First-principles data

[r²SCAN] ordered Hf0.25Ti0.75O2 in Cmmm, +3% equibiaxial strain in (100): cell volume per atom = 11.5 Å^3/atom
[PBEsol] Ni6BSi2 in P-62m, -1.6% [0001] uniaxial strain: cell volume per atom = 9.9 Å^3/atom; vs measured: unstrained Ni6BSi2 (P-62m): volume = 10.38 Å³/atom (diffraction)
[SevenNet-l3i5+D3(BJ) (machine-learned potential)] Sc2GaAlO6 in Cm: cell volume per atom = 10.8 Å^3/atom
[LDA] PbSn7O8 in Cm (remark: doubtful: it relaxed to a cell whose proportions differ from the given one's by over 8%): cell volume per atom = 16.6 Å^3/atom
[PET-OMAD-S (machine-learned potential)] Ti3TaSi4 in Pmmm: cell volume per atom = 14.6 Å^3/atom
[PET-OMat-S (machine-learned potential)] Ti2RhRu in P4/mmm: cell volume per atom = 14.8 Å^3/atom
[LDA] AlGa2InO6 in R3: cell volume per atom = 9.9 Å^3/atom
[PET-OMAD-S (machine-learned potential)] titanium orthosilicate (TiSiO4) in C2, at 12 GPa: cell volume per atom = 12.1 Å^3/atom
[PET-MAD-S 1.6 (machine-learned potential)] Nb2BiKO6 in P4/mmm, at 5 GPa: cell volume per atom = 12.7 Å^3/atom
[rigid-ion Morse (force field)] magnesium metagermanate (MgGeO3) in C2/m, -0.75% [100] uniaxial strain: cell volume per atom = 11.0 Å^3/atom; vs measured: unstrained MgGeO3 (C2/c): volume = 10.88 Å³/atom (293 K, diffraction)
[PET-OMat-S+D3(BJ) (machine-learned potential)] indium monosulfide (InS) in R3m: cell volume per atom = 26.2 Å^3/atom; vs measured: InS (Pnnm): volume = 23.29 Å³/atom (diffraction)
[GFN1-xTB (tight binding)] cuprous bromide-V: cell volume per atom = 22.3 Å^3/atom; vs measured: CuBr (F-43m): volume = 23.03 Å³/atom (diffraction)
[PBEsol] V3ScAs5 in P-62m, at 4 GPa: cell volume per atom = 21.6 Å^3/atom
[MEAM (force field)] rock-salt titanium monocarbide in Fm-3m, at 10 GPa: cell volume per atom = 10.4 Å^3/atom; vs measured: TiC (Fm-3m) at ambient pressure: volume = 10.13 Å³/atom (diffraction)
[PET-OMAD-S (machine-learned potential)] HfSnSiO6 in P2, +1.5% [010] uniaxial strain: cell volume per atom = 19.9 Å^3/atom
[LDA] ordered Cd0.5Hg0.5Se in P-4m2: cell volume per atom = 27.8 Å^3/atom
[MACE-MPA-0 (machine-learned potential)] LiIn in Pm-3m: cell volume per atom = 19.5 Å^3/atom; vs measured: LiIn (Fd-3m): volume = 19.53 Å³/atom (diffraction)
[vdW-DF-C09] magnesium germanium nitride (MgGeN2) in R-3m, +2% equibiaxial strain in (0001): cell volume per atom = 10.1 Å^3/atom
[PBE] yttrium(III) oxide (Y2O3) in R-3c, -1.5% equibiaxial strain in (0001): cell volume per atom = 14.6 Å^3/atom; vs measured: unstrained Y2O3 (Ia-3): volume = 14.90 Å³/atom (295 K, diffraction)
[PET-OMAD-S (machine-learned potential)] ZnCa2As2 in I4/mmm: cell volume per atom = 27.1 Å^3/atom
[PBEsol] rock-salt indium(III) nitride, +0.75% [001] uniaxial strain: cell volume per atom = 12.6 Å^3/atom; vs measured: unstrained InN (P63mc): volume = 15.39 Å³/atom (diffraction)
[PBE] MgCdSn2O6 in R3, at 3 GPa: cell volume per atom = 12.3 Å^3/atom
[revTPSS] CdRb2Se2O6 in R-3m: cell volume per atom = 17.5 Å^3/atom; vs measured: volume = 17.07 Å³/atom (298 K, diffraction)
[PBE+D3(BJ)] Al4TeSe2S in R3m: cell volume per atom = 25.1 Å^3/atom
[PBE] Pb2NCl in R-3m, at 2 GPa: cell volume per atom = 22.4 Å^3/atom
[PBE] ordered Hf0.5Ti0.5Si in Pmmm: cell volume per atom = 16.1 Å^3/atom
[MACE-MPA-0 (machine-learned potential)] MnP-type platinum silicide, +1% [010] uniaxial strain: cell volume per atom = 15.2 Å^3/atom; vs measured: unstrained PtSi (Pnma): volume = 14.79 Å³/atom (diffraction)
[rigid-ion Morse (force field)] Ti2SnBa3O9 in Cmmm: cell volume per atom = 13.2 Å^3/atom
[PBE] cristobalite-type boron phosphate in I-4, -2% equibiaxial strain in (001): cell volume per atom = 10.7 Å^3/atom; vs measured: unstrained BPO4 (I-4): volume = 10.38 Å³/atom (diffraction)
[PET-MAD-S 1.6+D3(BJ) (machine-learned potential)] thiospinel Co2ZnS4: cell volume per atom = 15.4 Å^3/atom
[r²SCAN] GaIn2Sb3 in Cc, -0.5% equibiaxial strain in (010): cell volume per atom = 32.7 Å^3/atom
[MACE-MPA-0 (machine-learned potential)] MgCdSSe in P3m1: cell volume per atom = 26.7 Å^3/atom